First-principles data

fluoranil (space group #14) was studied in an optimally tuned hybrid, where its theoretical band gap equals 4.58 eV.
CsAu$_{2}$In$_{5}$ (space group #71) was studied in r2SCAN, where its theoretical band gap equals 0.00 eV.
Within r2SCAN+rVV10, ScAsS (space group #129) is found to have a theoretical band gap of 0.00 eV.
Within HSE06, spinel zinc indate (space group #227) is found to have a theoretical band gap of 3.00 eV.
BiGeTe$_{3}$ (space group #148) was studied in G0W0 with spin-orbit coupling, where its theoretical band gap equals 0.50 eV.
NdCr$_{2}$B$_{6}$ (space group #71) was studied in r2SCAN (remark: 4f levels left out), where its theoretical band gap equals 0.00 eV.
Within evGW0, Ti$_{3}$GeO$_{8}$ (space group #21) is found to have a theoretical band gap of 4.61 eV.
HgInAlS$_{4}$ (space group #82) was studied in HSE06, where its theoretical band gap equals 2.59 eV.
Mg3Sb2 (space group P-3m1) was studied in HSE06 with spin-orbit coupling, where its theoretical band gap equals 0.49 eV. As measured, it has a band gap of 0.82 eV (α, 298 K).
GdSeF (space group #129) was studied in HSE06, where its theoretical band gap equals 1.82 eV.
kyawthuite (BiSbO4) (space group C2/c) was studied in an optimally tuned hybrid with spin-orbit coupling, where its theoretical band gap equals 4.55 eV.
Zn$_{4}$TeS$_{3}$ (space group #215) was studied in HSE06, where its theoretical band gap equals 2.30 eV.
Within r2SCANh, Zr$_{7}$GeO$_{8}$Se$_{8}$ (space group #146) is found to have a theoretical band gap of 1.50 eV.
Within r2SCAN+rVV10, epsilon-Ti2N (space group P42/mnm) is found to have a theoretical band gap of 0.00 eV.
Ga3Sb(NO2)4(NO3)16 (space group I-4) was studied in HSE06+D3, where its theoretical band gap equals 3.01 eV.
Within r2SCAN, Ge$_{2}$AsTe$_{6}$ (space group #15) is found to have a theoretical band gap of 0.00 eV.
BaSnP (space group #129) was studied in HSE06, where its theoretical band gap equals 0.00 eV.
Within r2SCAN+rVV10, LiCu$_{2}$ (space group #227) is found to have a theoretical band gap of 0.00 eV.
delafossite silver aluminate (space group #166) was studied in HSE06, where its theoretical band gap equals 2.84 eV. Measurements on it find an optical gap of 3.6 eV (powder, diffuse reflectance).
AgCuSe2 (space group P21/c) was studied in r2SCANh, where its theoretical band gap equals 0.91 eV.
Within HSE06, Cd2Sn2Sb3P (space group C2) is found to have a theoretical band gap of 0.35 eV.
Within HSE06, Mg4Se3S (space group R3m) is found to have a theoretical band gap of 3.63 eV.
Within DD-RSH-CAM, CsNdZnTe$_{3}$ (space group #63) (remark: 4f levels left out) is found to have a theoretical band gap of 2.49 eV.
Within DD-r2SCANH with spin-orbit coupling, NaLaFeH$_{6}$ (space group #216) is found to have a theoretical band gap of 4.39 eV.